PBEsol run on CaZnGa2 [R-3m] finished: resistivity at 300 K = 18.9 μΩ cm
DD-r2SCANH run on GeSi3O8 [Cmmm, orthorhombic] finished: calculated smallest direct gap = 7.686 eV
r²SCAN run on TlAgS [P-6m2, hexagonal] finished: formation energy = -0.28 eV/atom [experiment: TlAgS (Pnma): formation enthalpy -72.91 kJ/mol (298 K, EMF)]
SCAN0 run on InGa2P2As [I-4m2], +2.4% biaxial strain in the (001) plane finished: calculated band gap = 1.99 eV
vdW-DF-C09 run on CsRbSnBrCl3I2 [C2, monoclinic] finished: hole mass (harmonic mean over directions) = 1.032 m_e
r²SCAN run on La2W4Si3GeC2 [I4mm, tetragonal] finished: formation energy = -0.42 eV/atom
PBEsol run on Ga4BNP4 [Cm] finished: electron effective mass = 0.33 m_e
r2SCAN+D3(BJ)-ATM+SOC run on Cs3Ag3As2 [R-3m, rhombohedral] finished: electron effective mass = 0.40 m_e
PBEsol run on NbIrGa [P-62m, hexagonal] finished: density of states within about 0.2 eV of the Fermi level = 0.377 states/eV per atom, shear modulus (Hill average) = 105.3 GPa, Young's modulus (Hill average) = 274.5 GPa, elastic constant C11 = 401.3 GPa, elastic constant C12 = 191.9 GPa, elastic constant C13 = 138.8 GPa
MACE-MPA-0 (machine-learned potential) run on PZT 50/50 (Pb2ZrTiO6) [Cm, monoclinic], -4.5% biaxial (010) strain at constant perpendicular cell length (remark: without LO-TO splitting) finished: highest zone-center phonon = 825 cm-1
MACE-MPA-0 (machine-learned potential) run on SrHOI [P6_3mc, hexagonal], -3% biaxial (0001) strain at constant perpendicular cell length finished: energy relative to the unstrained cell = 11.72 meV/atom, mean in-plane stress, positive in tension = -2.849 GPa
SCAN run on ScTiW [Imma, orthorhombic] finished: calculated band gap = 0.00 eV